Simulation summary

Formula & Symmetry & Case & observed & Method & Remark & Result \\
\hline
(100)-oriented orthorhombic zinc tin nitride surface & Pca2$_1$ & 5.9 Å thin film & - & r2SCAN meta-GGA & - & ionization energy 5.25 eV \\
Al & Fm-3m & (111) surface, 16.3 Å film & - & DFT (PBE) & - & density of states within about 0.2 eV of the Fermi level 0.440 states/eV per atom \\
(11-20)-oriented trigonal In$_2$BAs$_3$ surface & P3m1 & 8.1 Å thin film & - & DFT (PBE) & - & surface energy 0.11 J/m² \\
(100)-oriented orthorhombic GeSiO$_4$ surface & Pmn2$_1$ & 8.4 Å thin film & - & PBE+D3(BJ) & - & ionization energy 6.93 eV \\
monoclinic Hf$_2$SnS$_6$ & C2/m & nanosheet, 2L & - & HSE06@PBE & - & electron affinity 5.18 eV \\
MoSSe & P-6m2 & neutral Mo vacancy (next to 6 Se), 24-atom cell, from the pure elements & - & r2SCAN meta-GGA & doubtful: it includes the strain energy of another functional's geometry & formation energy 5.41 eV \\
rhombohedral tricalcium silicate & R3m & sodium dopant on a calcium site (site 3 of 3), 1-in-9 replacement & - & DFT (PBE) & - & lattice constant a 7.247 Å; lattice constant c 24.81 Å; mean distance from the doped site to its 6 nearest neighbours 2.502 Å; change in volume per atom -0.929 % \\
trigonal Al$_2$AsP & P3m1 & cadmium dopant on an aluminum site (site 5 of 6), 1-in-18 replacement & - & PBE+D3(BJ) & doubtful: it includes the strain energy of another functional's geometry & substitution energy 1.69 eV \\
(11-20)-oriented trigonal WAlN$_2$ surface & P3m1 & 8.9 Å thin film & - & rSCAN & doubtful: it includes the strain energy of another functional's geometry & surface energy 1.32 J/m² \\
tetragonal Y$_2$InCu & P4/mmm & neutral copper vacancy defect, periodic cell with 32 atoms & - & r2SCAN meta-GGA & - & mean outward shift of the defect site's first shell of neighbours 0.051 Å; largest shift of a host atom 0.062 Å \\
tetragonal InAlSb$_2$ & P-4m2 & - & - & PET-MAD-S 1.6+D3(BJ) (machine-learned potential) & - & bulk modulus 48 GPa \\
monoclinic FeCoNi & P2/m & - & - & EAM (force field) & without LO-TO splitting & highest zone-center phonon 308 cm⁻¹ \\
Zn2SSe & P3m1 & neutral F interstitial, under +3% of biaxial strain in the (0001) plane, 36-atom cell, from the pure elements & - & SevenNet-l3i5 (machine-learned potential) & - & formation energy -1.65 eV \\
(100)-oriented monoclinic Sr$_2$MgB$_2$O$_6$ surface & C2/m & 4.0 Å thin film & bulk Sr2MgB2O6 (C2/m): optical gap = 7.21 eV (single crystal, UV cut-off edge in transmission) & HSE06@PBE & - & calculated smallest direct gap 4.099 eV \\
(110)-oriented 3C-silicon carbide surface & - & hydrogen-terminated film, 7.7 Å thick & - & DFT (PBEsol) & - & distance between the film's outermost nuclei other than H 6.135 Å; shortest distance between two atoms other than H 1.868 Å \\
triclinic HfZrV$_2$S$_8$ & P1 & - & - & DFT-LDA & doubtful: it includes the strain energy of another functional's geometry & formation energy -1.30 eV per atom \\
(100)-oriented α-potassium bifluoride surface & I4/mcm & 5.5 Å thin film & - & r2SCAN meta-GGA & - & ionization energy 8.89 eV \\
tetragonal Sn$_2$CGe & P-4m2 & antimony dopant on a tin site, 1-in-16 replacement & - & DFT (PBE) & - & density of states within about 0.4 eV of the Fermi level 0.170 states/eV per atom \\
orthorhombic Cd$_2$Zn$_2$S$_3$Se & Pmm2 & neutral sulfur vacancy defect (next to 2 Cd and 2 Zn), periodic cell with 32 atoms & - & PBE+D3(BJ) & - & calculated widest gap near the Fermi level 1.774 eV; calculated gap between filled and empty levels 1.774 eV \\
trigonal InGaN$_2$ & P3m1 & - & In0.5Ga0.5N (alloy, wurtzite, P63mc): band gap = 1.75 eV (film, 295 K, optical absorption) & HSEsol & - & calculated band gap 1.37 eV \\
(100)-oriented monoclinic hafnium titanate surface & C2/m & 12.2 Å thin film & - & DFT (PBE) & - & electron affinity 3.47 eV \\
(100)-oriented orthorhombic TiCrO$_4$ surface & Pmn2$_1$ & 8.7 Å thin film & - & DFT (PBEsol) & - & largest spin moment on one atom 2.017 μB \\
kesterite CZTS & - & indium dopant on a zinc site, 1-in-4 replacement & - & DFT (PBEsol) & - & substitution energy 1.05 eV \\
trigonal Nb$_2$Se$_3$Te & P3m1 & ε$_{biaxial}$ = +1%, strain plane (0001) & - & DFT-LDA & doubtful & density of states within about 0.4 eV of the Fermi level 0.737 states/eV per atom \\
(11-20)-oriented hexagonal molybdenum phosphide surface & P-6m2 & 9.6 Å thin film & - & DFT-LDA & - & work function 4.78 eV \\
Sb2SeTe2 & - & Br substituting for Se in a sheet, under +0.75% of biaxial strain in its plane, 25% Br & - & HSE06 hybrid DFT & doubtful & net spin moment of the cell 0.499 μB; largest spin moment on one atom 0.036 μB \\
rhombohedral Hf$_3$TiC$_4$ & R-3m & neutral hafnium vacancy defect (site 2 of 2), 32-atom supercell, referenced to the pure elements & - & PET-OMat-S (machine-learned potential) & - & formation energy 9.34 eV \\
LiNb2O5 & Pmmn & - & - & DFT (PBE) & - & density of states within about 0.4 eV of the Fermi level 0.126 states/eV per atom \\
Bi2InSbS2Te4 & - & neutral Bi-on-S antisite (next to 3 Bi, 2 In and 1 Sb) in a sheet, 20-atom cell & - & PBEsol0 & - & calculated gap between filled and empty levels 0.000 eV \\
trigonal TaNbN$_2$ & P3m1 & molybdenum dopant on a tantalum site (site 3 of 3), 16.7% Mo doping & - & r2SCAN meta-GGA & - & density of states within about 0.4 eV of the Fermi level 0.226 states/eV per atom \\
(010)-oriented orthorhombic NbW surface & Cmmm & 11.4 Å thin film & - & BLYP & - & density of states within about 0.2 eV of the Fermi level 0.842 states/eV per atom \\
trigonal MgCaZnO$_3$ & P3m1 & - & - & DFT (PBEsol) & - & lattice constant a 3.364 Å; lattice constant c 8.305 Å \\